DFT results

When Te2Se7 in P1, no. 1 (at 0.5 GPa) is calculated with PBEsol (remark: doubtful: the gap is so narrow that the bands may be crossed or inverted), the computed direct band gap is 0.145 eV.

When PbTiO4 in Cmmm, no. 65 is calculated with GLLB-SC, the computed direct band gap is 2.615 eV.

We ran WC on ordered CdS0.5Se0.5 in R3m, no. 160 (+1.5% biaxial strain in the (0001) plane) and found that its computed direct band gap is 0.574 eV.

When ordered Mg0.25Zn0.75O in Cm, no. 8 (at 2.5 GPa) is calculated with LDA, the computed direct band gap is 1.587 eV. Experiment gives Mg0.25Zn0.75O (alloy, P63mc) a band gap of 3.83 eV (film, optical absorption).

When ordered Cd0.5Zn0.5WO4 in P2, no. 3 (-0.8% biaxial strain in the (100) plane) is calculated with PBE0, the computed direct band gap is 5.097 eV.

When zinc-blende SiGe in F-43m (+1.8% shear strain between [110] and [001]) is calculated with GW (G0W0@PBE), the computed direct band gap is 2.416 eV.

When ordered In0.6Al0.4P0.8Sb0.2 in P1, no. 1 (on the lattice of In3Al2As4Sb) is calculated with HSE06, the computed direct band gap is 1.108 eV.

We ran PBE on aluminium antimonate (AlSbO4) in P-421m, no. 113 and found that its computed direct band gap is 2.324 eV.

When SrHfO3 in Cmcm is calculated with HSE06@PBE, the computed direct band gap is 5.808 eV. Experimentally, SrHfO3 (Pnma) has a band gap of 6.1 eV (film, spectroscopic ellipsometry).

When Cu2ZnSnS4 in I-4 (+1.6% biaxial strain in the (001) plane, other dimensions held) is calculated with PBE (remark: doubtful: the gap is so narrow that the bands may be crossed or inverted), the computed direct band gap is 0.100 eV.

We ran HSE06 on tetragonal barium metatitanate and found that its computed direct band gap is 3.715 eV. In the lab, it shows a smallest direct gap of 3.13 eV (tetragonal, single crystal, 298 K, from k^2 extrapolation, optical absorption edge).

We ran PBEsol0 on Tl3SbTe3 in R3m, no. 160 (+4.5% shear strain between [1-100] and [0001]) and found that its computed direct band gap is 1.637 eV.